Calculated properties

| formula | space group | case | experiment | functional | computed min. direct gap [eV] |
|---|---|---|---|---|---|
| W3MoS8 | P-6m2 | - | Mo0.25W0.75S2 (alloy, P63/mmc): optical gap 1.9 eV (1 layer, reflectance contrast at room temperature) | GFN1-xTB (tight binding) | 1.073 |
| tetragonal GeWO5 | #107 | - | - | PBEsol | 2.050 |
| periclase (MgO) | - | biaxially strained by -2.4% in the (001) plane | unstrained MgO (Fm-3m): band gap 7.8 eV | HSE06@PBE | 6.489 |
| TiSeTe | - | sheet | - | r2SCAN | 0.707 |
| antifluorite Na2S | Fm-3m | +1.6% biaxial strain in the (001) plane, other dimensions held | - | LDA | 2.100 |
| SnAs2O7 | P21/c | - | - | HSE06@PBE | 3.969 |
| zincblende ZnTe | - | biaxially strained by -3% in the (110) plane | unstrained ZnTe (cubic, F-43m): band gap 2.25 eV (300 K) | GW (G₀W₀@PBE) | 1.977 |
| trigonal WMoSe2Te2 | #156 | biaxially strained by -0.5% in the (0001) plane | - | HSE06 | 1.770 |
| Sc3Y2AlN6 | Cm | - | - | PBE | 0.966 |
| rhombohedral Ga3Al4As7 | #160 | R3m ordered phase, 43% dissimilar pairs | - | PBE | 0.772 |
| CuPt-ordered Ga2PAs | R3m | - | GaP0.5As0.5 (alloy, F-43m): smallest direct gap 2.04 eV (polycrystal, 1e+17 carriers per cm³, 300 K, electroreflectance) | HSE06@PBE | 1.810 |
| Sn2PtS3Se3 | - | two-dimensional crystal | - | PBE0@PBE | 2.566 |